## tetragonal AgMg2GaTe4 [#121]
r2SCAN meta-GGA results
net magnetization: 0.0 Bohr magnetons per atom

## orthorhombic HfS5 [#63]
vdW-DF3-opt2 results
net magnetization: 0.0 Bohr magnetons per atom

## hexagonal Ba3ZnAl4 [#186]
r2SCAN meta-GGA results
ratio of the second-largest to the largest principal plasma energy: 1
fraction of incident solar radiation absorbed by a flat surface: 47 %
daylight transmittance at a film thickness of 10 nm: 23 %
−Re(ε)/Im(ε) at a wavelength of 800 nm: 0.00
reflectance R at λ = 800 nm: 49 %
800 nm reflectivity contrast between light polarizations: 3 points

## Li2Ni5Si [P4/mmm]
r2SCAN meta-GGA results
crystal density: 6.24 g/cm³
energy relative to the most stable decomposition products: 108 meV atom⁻¹
atomization energy per atom: 4.02 eV atom⁻¹
electronic DOS g(EF): 0.51 per eV per atom

## tetragonal Pd8Au2Ge [#123]
r2SCAN meta-GGA results
volume: 16 Å³ per atom

## trigonal Pb2CdI6 [#162]
HSE06 hybrid DFT results
hole density-of-states effective mass (HSE06): 1.01 m_0
minimum vertical separation between the two highest valence bands near the VBM (HSE06): 0.06 eV
assured HSE06 hole DOS effective mass: 0.99 m_0

## tetragonal Li2ZnSiS4 [#82]
r2SCAN+rVV10 results
lattice thermal conductivity along the most conductive direction at room temperature (BTE, r2SCAN): 10.94 W m-1 K-1

## tetragonal Mg3Ag7Ga2 [#139]
r2SCAN meta-GGA results
modulus of rigidity (G): 26 GPa
Young's modulus: 70 GPa

## eta-W3Fe3C
r2SCAN meta-GGA results
volume: 12 Å³ per atom

## rhombohedral Pb2PoTe(11-20) surface [#166]
r2SCAN+rVV10 results
surface formation energy: 0.4 J/m^2

## trigonal Bi4MgTe7(10-12) surface [#164]
r2SCAN+rVV10 results
surface formation energy: 0.5 J/m^2

## orthorhombic LuMnSi [#62], double counting: fixed, kelvin: 600, wavelength: 633
r2SCAN+DMFT at 600 K with a fixed double counting, paramagnetic, from the conductivity under 0.5 eV results
DMFT plasma energy from the partial conductivity sum rule with a cutoff of 0.5 eV: 3.22 eV

## tetragonal zinc diselenide [#113]
r2SCAN meta-GGA results
K0: 19 GPa

## pseudowollastonite-type strontium germanate
HSE06 hybrid DFT results
computed smallest direct gap: 5.34 eV
measured: SrGeO3 (cubic perovskite, Pm-3m): smallest direct gap 3.5 eV

## MgCd3S4 [P-43m], temperature: 300
r2SCAN meta-GGA results
lattice thermal conductivity along the most conductive direction at room temperature (BTE, r2SCAN): 8.94 W m-1 K-1
r2SCAN-BTE orientationally averaged lattice thermal conductivity at room temperature in the isotopically pure limit: 9.26 W m-1 K-1
four-phonon contribution to the total scattering rate of heat-carrying phonons at room temperature (BTE, r2SCAN): 23.7 %
mean free path above which phonons carry half of the heat at room temperature (Boltzmann transport, r²SCAN): 170.0 nm
lattice thermal conductivity along the a axis at room temperature from the Boltzmann transport equation with r2SCAN: 8.94 W m-1 K-1
lattice contribution to the thermal conductivity along b at room temperature (Boltzmann transport, r2SCAN meta-GGA): 8.94 W m-1 K-1

## Magnéli phase V5O9
r2SCANh results
net magnetization: 0.5 Bohr magnetons per atom